{"compound": "2H-WS2", "space_group": "P63/mmc", "method": "PBE", "calculated band gap [eV]": 1.0, "experiment": "band gap 1.35 eV (indirect, bulk)"}
{"compound": "tetragonal LaGeSn", "space_group": "I-4m2", "method": "PBE", "formation energy [eV/atom]": -0.6}
{"compound": "orthorhombic zirconium titanium tantalum silicide (ZrTiTa2Si2)", "space_group": "Amm2", "system": "at a pressure of 9 GPa", "method": "LDA", "density of states within about 0.2 eV of the Fermi level [states/eV per atom]": 0.834}
{"compound": "CsCl-type MgLi", "method": "revPBE", "volume [Å³/atom]": 21}
{"compound": "C14 TiMn2", "method": "PBEsol", "formation energy [eV/atom]": -0.3, "experiment": "formation enthalpy -87 kJ/mol, or -0.3 eV per atom (give or take 0.023, at 298 K, by drop calorimetry)"}
{"compound": "monoclinic scandium niobium oxide (ScNbO4)", "space_group": "P2_1", "method": "PBEsol", "formation energy [eV/atom]": -3.1}
{"compound": "K2BiAsSnS6", "space_group": "P3", "system": "+2% biaxial strain in the (0001) plane", "method": "HSE06@PBE", "calculated smallest direct gap [eV]": 2.076}
{"compound": "cubic intermetallic LiPdSn2", "space_group": "Fm-3m", "method": "MACE-MPA-0 (machine-learned potential)", "longitudinal speed of sound in a polycrystal [km/s]": 3.377, "transverse speed of sound in a polycrystal [km/s]": 1.321, "elastic Debye temperature [K]": 164.8}
{"compound": "anti-Ruddlesden–Popper Ca4As2O", "space_group": "I4/mmm", "system": "uniaxial strain ∥ [001]: +1%", "method": "PBEsol", "calculated band gap [eV]": 1.1}
{"compound": "trigonal ordered Cd0.375Zn0.625S", "space_group": "P3m1", "method": "PET-MAD-S 1.6 (machine-learned potential)", "remark": "without LO-TO splitting", "highest zone-center phonon [cm-1]": 348}
{"compound": "FePdNi", "space_group": "Imm2", "system": "-2% uniaxial strain along [010]", "method": "LDA", "density of states within about 0.2 eV of the Fermi level [states/eV per atom]": 0.727, "mean Fermi velocity [10⁵ m/s]": 3.675, "spin polarisation near the Fermi level [%]": -55.51, "largest spin moment on one atom [μB]": 2.869}
{"compound": "WMoO6", "system": "sheet, +1.5% uniaxial strain along a shortest lattice vector", "method": "PBEsol+U", "remark": "doubtful", "electron affinity [eV]": 6.9}
{"compound": "Mg3SnO4", "space_group": "Cmmm", "system": "on the lattice of Mg3ZnO4", "method": "PBE+D3(BJ)", "lowest optical phonon at the zone centre (negative if imaginary) [cm⁻¹]": 144.5}
{"compound": "orthorhombic yttrium chromium oxide (YCrO3)", "space_group": "Pnma", "system": "(001) in-plane biaxial strain of -1%", "method": "PBE", "remark": "not the ground state", "volume [Å³/atom]": 11}
{"compound": "AuAlSn2", "space_group": "P-3m1", "system": "on the lattice of AuInSn2", "method": "PBE", "density of states within about 0.2 eV of the Fermi level [states/eV per atom]": 0.398, "mean Fermi velocity [10⁵ m/s]": 9.362}
{"compound": "monoclinic magnesium zinc oxide (MgZn2O3)", "space_group": "Cm", "system": "(100) in-plane biaxial strain of +3.6%", "method": "PBEsol", "volume [Å³/atom]": 12}
{"compound": "Sr2TiPbO6", "space_group": "Amm2", "system": "at 12 GPa", "method": "HSEsol", "calculated band gap [eV]": 2.4}
{"compound": "Pb3GeSSe2Te", "system": "sheet, uniaxial ε = +0.75% along the shortest lattice translation", "method": "HSEsol", "remark": "doubtful", "ionization potential [eV]": 5.0}
{"compound": "Sc3GaN4", "space_group": "R-3m", "system": "-3.6% biaxial strain in the (0001) plane", "method": "PBEsol", "lattice constant a [Å]": 3.024, "lattice constant c [Å]": 30.78, "density [g/cm³]": 5.326, "mean distance to the nearest neighbour [Å]": 2.157, "shortest distance from Sc to its first shell of neighbours [Å]": 2.175, "longest distance from Sc to its first shell of neighbours [Å]": 2.190}
{"compound": "monoclinic intermetallic Au9HgSn2", "space_group": "C2", "method": "r2SCAN", "volume [Å³/atom]": 19}
{"compound": "Ni2Cu2N", "space_group": "P4/mmm", "method": "r2SCAN", "remark": "doubtful", "density of states within about 0.2 eV of the Fermi level [states/eV per atom]": 0.412, "spin polarisation near the Fermi level [%]": -42.07}
{"compound": "cubic SrF2", "space_group": "Fm-3m", "method": "HSE06", "calculated smallest direct gap [eV]": 9.171}
{"compound": "Ti2CrC2N", "space_group": "I4mm", "method": "PET-OMat-S (machine-learned potential)", "lowest optical phonon at the zone centre (negative if imaginary) [cm⁻¹]": 164.7}
{"compound": "rhombohedral ordered Hf0.6Zr0.4N", "space_group": "R-3m", "method": "PBEsol", "lattice constant a [Å]": 3.192, "lattice constant c [Å]": 39.18, "density [g/cm³]": 11.36, "mean distance to the nearest neighbour [Å]": 2.241, "shortest distance from Zr to its first shell of neighbours [Å]": 2.289, "longest distance from Zr to its first shell of neighbours [Å]": 2.296}
{"compound": "monoclinic tin tungsten oxide (SnWO5)", "space_group": "Pm", "system": "+1% (001) biaxial strain, out-of-plane dimension fixed", "method": "PBE0@PBE", "calculated band gap [eV]": 2.8}
{"compound": "hexagonal copper nickel selenide (Cu2NiSe3)", "space_group": "P-6m2", "system": "at a pressure of 4.5 GPa", "method": "PBE", "remark": "doubtful", "magnetic moment [μB/atom]": 0.1}
{"compound": "monoclinic GeSi2O6", "space_group": "C2", "method": "PBE", "remark": "doubtful", "longest distance from O to its first shell of neighbours [Å]": 1.769}
{"compound": "molybdenum zirconium tantalum sulfide (MoZrTaS6)", "system": "sheet", "method": "PBE", "mean distance to the nearest neighbour [Å]": 2.481, "height between the outermost atoms [Å]": 3.023, "lattice constant a [Å]": 5.966, "mean distance from the S site to its 3 nearest neighbours [Å]": 2.499}
{"compound": "tetragonal copper gallium aluminum selenide (Cu2GaAlSe4)", "space_group": "I-4", "method": "LDA", "calculated band gap [eV]": 0.2, "experiment": "CuAl0.5Ga0.5Se2 (alloy): band gap 2.21 eV (single crystal, 10 K, from A exciton series, wavelength-modulated reflectivity)"}
{"compound": "monoclinic lithium vanadium oxide (Li2VO3)", "space_group": "Cc", "system": "without spin polarization", "method": "PBE", "volume [Å³/atom]": 8}
{"compound": "tetragonal In3P2As", "space_group": "I-4m2", "system": "(100) in-plane biaxial strain of -0.8%", "method": "PBEsol", "remark": "doubtful: the gap is so narrow that the bands may be inverted", "hole mass (harmonic mean over directions) [m_e]": 0.062}
{"compound": "trigonal InGaPAs", "space_group": "P3m1", "system": "uniaxial strain ∥ [0001]: +0.75%", "method": "PBEsol", "mean transverse strain [%]": -0.148}